DFT results

* rutile GeO<sub>2</sub> (No. 136): GW (G0W0@PBE) calculated energy band gap 3.12 eV; vs measured: band gap = 4.68 eV (rutile)
* InCuTe<sub>2</sub> (No. 166): r²SCAN+D3(BJ)-ATM+SOC calculated energy band gap 0.00 eV; vs measured: InCuTe2 (I-42d): band gap = 1.06 eV
* SnSiO4 (Pnc2), +2.25% shear strain between [001] and [010]: r²SCAN calculated energy band gap 2.76 eV
* ScBiO<sub>3</sub> (No. 160), at 5 GPa: PBE calculated energy band gap 2.77 eV
* TiSi<sub>2</sub>O<sub>6</sub> (No. 21), -1% biaxial strain in the (001) plane: PBEsol calculated energy band gap 4.16 eV
* ordered Sc<sub>0.75</sub>In<sub>0.25</sub>N (No. 166), +0.8% uniaxial strain along [0001]: WC calculated energy band gap 0.56 eV
* AlGa<sub>2</sub>YN<sub>4</sub> (No. 6), -1.6% uniaxial strain along [100]: HSE06@PBE calculated energy band gap 2.46 eV
* MgS (No. 186): HSE06@PBE calculated energy band gap 4.64 eV
* ZnPt<sub>2</sub>La (No. 194), on the lattice of LaNi2Zn: WC calculated energy band gap 0.00 eV
* SnGe<sub>2</sub>O<sub>6</sub> (No. 15), +1% biaxial strain in the (001) plane, other dimensions held: PBE calculated energy band gap 2.06 eV
* NbMoN2 (P63/mmc): WC calculated energy band gap 0.00 eV
* Nb<sub>2</sub>LiKO<sub>6</sub> (No. 146): RPBE calculated energy band gap 2.69 eV
* AlGa<sub>2</sub>InS<sub>6</sub> (No. 146): PBEsol+D3(BJ) calculated energy band gap 1.04 eV
* WNbS<sub>4</sub> (No. 8), -3% uniaxial strain along [010]: r²SCAN+D3(BJ) calculated energy band gap 0.00 eV
* In<sub>5</sub>BN<sub>6</sub> (No. 156): HSE06 calculated energy band gap 0.78 eV
* Be<sub>2</sub>HgCdSe<sub>4</sub> (No. 156), on the lattice of CdHgBe2S4: optB88-vdW calculated energy band gap 0.85 eV